DFT results

formula & symmetry & theory & calculated electronic band gap [eV] & experiment \\
\hline
CaRuO4 & Pbcn & r2SCAN & 0.85 & - \\
O$_{15}$Ti$_8$ & Cmm2 & r2SCAN & 0.00 & - \\
Ag$_{24}$O$_{32}$RuSb$_7$ & C2 & HSE06 & 1.14 & - \\
Ba$_2$BiInO$_6$ & Fm$\bar{3}$m & r2SCAN & 0.00 & - \\
Mo$_4$Ta$_3$W$_5$ & C2/m & PBEsol & 0.00 & - \\
Ge$_7$O$_{16}$Zr & P2 & HSE06 & 5.56 & - \\
Al$_2$BeO$_4$ & Imma & HSE06 & 6.97 & Al2BeO4 (Pnma): band gap 9.0 eV (single crystal, 300 K, estimate from VUV reflection and luminescence excitation spectra) \\
Al4SiC4 & P63mc & HSE06 & 1.93 & band gap 2.5 eV (hexagonal wurtzite-type Al4SiC4, phase modulated spectroscopic ellipsometry) \\